Fe9Ga (P4/m) | DFT (r2SCAN) | net spin moment: 2.3 μ_B/atom
Ti4CuAu3(001) surface (Pmm2) | DFT (PBEsol) | E_surf: 1.9 J/m^2
Sc2ZrWOs4 (P4/mmm), (112) surface | DFT (r2SCAN) | work function φ: 4.4 eV
RbSc7Ta2B16O2 (P-6m2) | r2SCAN+rVV10 | shear modulus G: 168 GPa | elastic modulus: 393 GPa
La2O2(CO3) (C2/c) | SCAN | calculated minimum vertical gap between the valence and conduction bands: 4.35 eV
Ruddlesden-Popper Sr2SnO4 (I4/mmm) | hybrid DFT (HSE06) | calculated VBM–CBM gap: 4.5 eV; vs measured: Sr2SnO4 (Cmce): optical gap = 4.6 eV (roughly, at an unstated temperature, by optical absorption)
ZnAl4Se3 (Pmn21) | r2SCAN+rVV10 | E_form: -0.3 eV/atom
Y2Ti3O7S2 (Cmc21), wavelength: 500 | HSE06 with independent particles | ε∞ (HSE06-IPA): 4.96
Ba3Sr6Mg6Cu6As4P8(10-2) surface (C2/m) | DFT (r2SCAN) | E_surf: 0.8 J/m^2
Sc2GaTe(10-11) surface (P63/mmc) | DFT (r2SCAN) | work function φ: 3.9 eV
Pd3PtSb4 (P2/m) | OFR2 | mass density: 10.22 g/cm3 | density of states at the Fermi level: 0.47 per eV per atom
Zr3AlGe2Si3 (Cmcm), (023) surface | DFT (r2SCAN) | E_surf: 1.5 J/m^2
LiLa2S3 (P-3m1) | DFT (r2SCAN) | calculated VBM–CBM gap: 0.0 eV
La6Rh5(11-20) surface (P-31c) | DFT (r2SCAN) | work function φ: 2.2 eV
Zn(NH2)2 (I-42d) | derived from HSE06, and from the study of self-trapping (r2SCAN, with the carrier's self-interaction removed), with any spin-orbit correction | calculated separation of the self-trapped hole level from the CBM (any SOC correction included in the gap): 2.33 eV
NbPt7B (P4/mcc), (103) surface | r2SCAN+rVV10 | E_surf: 1.9 J/m^2
La3BiTe3 (R3c) | hybrid DFT (HSE06) | calculated VBM–CBM gap: 0.8 eV
AsO (P3m1) | DFT (r2SCAN) | E_form: -1.0 eV/atom
Rh2Pd5Au6Hg2Cd12 (Cmmm) | r2SCAN, from the Fermi surface | directionally averaged Drude plasma energy: 6.07 eV
CaZnMoO5 (C2/m) | r2SCANh | E_form: -2.3 eV/atom
Ni2Cu2Zn3Sn (P-4m2), (112) surface | DFT (r2SCAN) (remark: on (112), nearest to Ni) | dissociative adsorption barrier of gas-phase H2 (r2SCAN): 0.15 eV
Ni3Ga2GeO8 (P213) | r2SCAN+U | calculated minimum vertical gap between the valence and conduction bands: 2.29 eV | calculated Eg^SOC: 2.28 eV
Sc3Ta2Pb2B8 (R-3m) | DFT (r2SCAN) | bulk elastic modulus: 136 GPa
Sc3CuZn2N (P4/nmm) | DFT (r2SCAN) (remark: the magnetic order is undecided) | site magnetic moment (max.): 0.16 Bohr magnetons | spontaneous magnetization: 0.04 T | spin polarization ratio at the Fermi energy (absolute value): 4 % | energy by which FM order is favored over the best competing order: 1 meV per magnetic atom